Simulation summary

Se (space group C2/m), at 2 GPa / LDA / mean Fermi velocity 5.671 10⁵ m/s
Bi2 Mg1 Pb1 (space group P4/mmm, no. 123), under biaxial strain of +2.4% in the (001) plane / r2SCAN (remark: doubtful) / mean Fermi velocity 9.184 10⁵ m/s
Al2 Cu1 Sn1 (space group P4mm, no. 99) / LDA (remark: doubtful) / mean Fermi velocity 8.861 10⁵ m/s
double hexagonal close-packed magnesium / revTPSS (remark: doubtful) / mean Fermi velocity 8.637 10⁵ m/s
Al1 In1 N1 Sb1 (space group R3m, no. 160), lattice parameters set to InGaNSb values / SCAN (remark: doubtful) / mean Fermi velocity 4.493 10⁵ m/s
C1 Ge2 (space group I4/mmm, no. 139) / rev-vdW-DF2 / mean Fermi velocity 8.697 10⁵ m/s
Ge1 Hg1 N1 P1 (space group P6̄m2, no. 187), lattice parameters set to HgSiNP values / rev-vdW-DF2 (remark: doubtful) / mean Fermi velocity 2.731 10⁵ m/s
Ag1 Cu1 In2 (space group P4mm, no. 99) / LDA (remark: doubtful) / mean Fermi velocity 9.809 10⁵ m/s
B2 CoAl (space group Pm-3m), at 2.5 GPa / revTPSS (remark: doubtful) / mean Fermi velocity 2.979 10⁵ m/s
Co3 Mn1 (space group P4/mmm, no. 123), under biaxial strain of +2% in the (001) plane / PBEsol / mean Fermi velocity 1.955 10⁵ m/s / spin polarisation near the Fermi level -47.67 % / largest spin moment on one atom 2.987 μB / energy relative to the unstrained cell 5.940 meV/atom / mean in-plane stress, positive in tension 4.254 GPa; vs measured: unstrained Co0.75Mn0.25 (alloy, Fm-3m): ordered moment 0.6 μB (for Co, average moment)
simple cubic antimony / rSCAN / mean Fermi velocity 16.09 10⁵ m/s
Mo1 Ru1 V2 (space group Fm3̄m, no. 225), at 4.5 gigapascals / r2SCAN (remark: doubtful) / mean Fermi velocity 3.113 10⁵ m/s
BiSb (space group P4/mmm), started as P4/mmm / WC (remark: doubtful) / mean Fermi velocity 12.85 10⁵ m/s
N1 Te1 Zr2 (space group Pmm2, no. 25) / LDA (remark: doubtful) / mean Fermi velocity 2.977 10⁵ m/s
Nb1 Ru2 Ti1 (space group Fm3̄m, no. 225), at 10 gigapascals / PBE / mean Fermi velocity 3.434 10⁵ m/s
Cu3Au-type Au₃Pd / PBEsol / mean Fermi velocity 8.200 10⁵ m/s / shear modulus (Hill average) 28.54 GPa / Young's modulus (Hill average) 81.31 GPa / elastic constant C11 200.4 GPa / elastic constant C12 168.3 GPa / elastic constant C44 41.95 GPa
AuAg3 (space group Cmmm) / PBEsol (remark: doubtful) / mean Fermi velocity 11.38 10⁵ m/s
AuCuSnBi (space group P3m1) / PBEsol (remark: doubtful) / mean Fermi velocity 7.896 10⁵ m/s
barium disilicide (BaSi₂) (space group P3̄m1, no. 164), lattice parameters set to CaSi₂ values / WC (remark: doubtful) / mean Fermi velocity 5.918 10⁵ m/s
L11 NiCu / LDA / mean Fermi velocity 3.687 10⁵ m/s
EuGe2 (space group P6/mmm), +3% biaxial strain in the (0001) plane / PBEsol / mean Fermi velocity 3.296 10⁵ m/s / largest spin moment on one atom 6.652 μB
As1 P1 Pb1 Si1 (space group R3m, no. 160), at 4 gigapascals / LDA / mean Fermi velocity 10.95 10⁵ m/s
bismuth monoiodide (BiI) (space group Pm3̄m, no. 221) / LDA / mean Fermi velocity 7.739 10⁵ m/s
Cd1 Fe1 O1 S1 (space group R3m, no. 160), -1% strain applied along the [0001] axis / optB88-vdW / mean Fermi velocity 1.771 10⁵ m/s / spin polarisation near the Fermi level -57.91 % / largest spin moment on one atom 3.337 μB